Simulation summary

Formula & Symmetry & Case & Method & Remark & Result & measured \\
\hline
hexagonal Hf2S & P63/mmc, no. 194 & - & MACE-MPA-0 (machine-learned potential) & - & energy of formation -1.0 eV per atom & - \\
trigonal Nb2WCN2 & P3m1, no. 156 & neutral Nb monovacancy (VNb) (next to 6 N), 24-atom host supercell, chemical potentials taken from the elemental phases & PBE & - & defect formation energy 3.6 eV & - \\
Hf2ZrVN4 & Cmmm & - & r2SCAN & - & net moment 0.2 μB per atom & - \\
zinc-blende GaN & - & (110) surface plane, 9.5-Å-thick slab & PBEsol+D3(BJ) & - & ionization potential 5.9 eV & GaN (P63mc): ionisation energy = 7.5 eV (p-type; sum of electron affinity and band gap) \\
trigonal Al6As5P & P31m, no. 157 & (10-10) surface plane, 18.1-Å-thick slab & SCAN & - & ionization potential 5.6 eV & - \\
monoclinic W2S3Se & Pm, no. 6 & freestanding sheet, 1 ML & rev-vdW-DF2 & - & electron affinity 3.9 eV & - \\
3C-SiC & - & - & optB88-vdW & - & bulk modulus 212 GPa & bulk modulus = 220 GPa (β) \\
orthorhombic NdLaTe6 & Amm2, no. 38 & freestanding sheet, 1 ML & PBE+D3(BJ) & - & energy of formation -1.0 eV per atom & - \\
CdPbSSe & R3m & (11-20) surface, 8.1 Å film & HSE06@PBE & - & electron affinity 3.4 eV & - \\
monoclinic Zn5Se2Te3 & Cm, no. 8 & neutral Zn monovacancy (VZn) (site 1 of 5), calculated in a cell of 30 atoms & PBEsol & - & calculated widest gap near the Fermi level 1.034 eV; calculated gap between filled and empty levels 0.000 eV & - \\
LiNbO3-type LiTaO3 & - & - & r2SCAN & - & volume 11 Å³ per atom & volume = 10.57 Å³/atom (293 K, diffraction) \\
rhombohedral Al2AsSb & R3m, no. 160 & (11-20) surface plane, 8.5-Å-thick slab & HSE06@PBE & - & ionization potential 5.4 eV & - \\
ZrSSe & P3m1 & neutral S-on-Se antisite, 27-atom cell, from the pure elements & rev-vdW-DF2 & - & defect formation energy -0.5 eV & - \\
trigonal GaAl2Sb3 & P3m1, no. 156 & (11-20) surface plane, 6.5-Å-thick slab & WC & doubtful: the gap is so narrow that the bands may be crossed or inverted & calculated smallest direct gap 0.367 eV & - \\
tetragonal GeO2 & - & (110) surface plane, 12.5-Å-thick slab & LDA & - & electron affinity 6.9 eV & - \\
CuS2 & Pa-3 & Se substituting for S, 6.25% Se & r2SCAN+D4 & - & density of states within about 0.4 eV of the Fermi level 0.484 states/eV per atom & - \\
Ti4C3N & Pm-3m & neutral N vacancy, 32-atom cell & PBEsol & - & mean outward shift of the defect site's first shell of neighbours 0.098 Å; largest shift of a host atom 0.098 Å & - \\
CdZn2Se3 & P3m1 & - & PBE & - & calculated smallest direct gap 0.690 eV & - \\
hexagonal Fe6GaBi & P-6m2, no. 187 & neutral Fe monovacancy (VFe) (site 2 of 2), calculated in a cell of 24 atoms & r2SCAN & - & density of states within about 0.4 eV of the Fermi level 0.525 states/eV per atom; spin polarisation near the Fermi level -33.69 %; net spin moment of the cell 43.89 μB; largest spin moment on one atom 2.763 μB & - \\
cubic AgCuNiSn & F-43m, no. 216 & - & PET-OMat-S (machine-learned potential) & - & bulk modulus 114 GPa & - \\
tetragonal HfO2 & - & (100) surface plane, 7.2-Å-thick slab & rev-vdW-DF2 & - & ionization potential 6.1 eV & - \\
Ir3Rh & I4/mmm & (100) surface, 5.7 Å film & PBE & - & work function 5.3 eV & - \\
MgPb & - & (100) film, about 11 Å thick (on the ordered crystal's own axes), with Zn for the outermost Mg & WC & - & work function 3.8 eV & - \\
Sb & - & (0001) film, about 15 Å thick, with As for the outermost Sb & PBEsol & - & mean distance to the nearest neighbour 2.864 Å; height between the outermost atoms 12.17 Å; distance from a replaced site to the nearest atom of the rest of the film 2.803 Å & - \\